| Compound | Symmetry | Method | Result | measured |
|---|---|---|---|---|
| MgWO₄ (magnesium tungsten oxide) | Imm2 | PBE | average volume per atom 30.6 Å3/atom | MgWO4 (P2/c): volume = 10.98 Å³/atom (diffraction) |
| stannite Cu₂HgGeTe₄ | I4̄2m | r²SCAN+rVV10 | modulus of rigidity 22 GPa; elastic modulus (E) 59 GPa | - |
| Th₃PaO₈ | Pm3̄m | r²SCAN | crystal density 10.10 g/cm³; energy relative to competing phases 10 meV/atom; cohesive energy 8.00 eV atom⁻¹ | - |
| Ba₁₃Ni₂In₄ | Immm | r²SCAN | formation energy from the elements -0.17 eV atom⁻¹ | - |
| CaAgSn | P-6m2 | r²SCAN | formation energy from the elements -0.56 eV atom⁻¹ | - |
| Lu₂NiPt | Amm2 | r²SCAN | net magnetic moment μ 0.00 μB per atom | - |
| Au₃SeBr | R3m | r²SCAN+D4 | formation energy from the elements 0.05 eV atom⁻¹ | - |
| KFeSi₂O₆ | P1 | r²SCAN+U | formation energy from the elements -2.63 eV atom⁻¹ | - |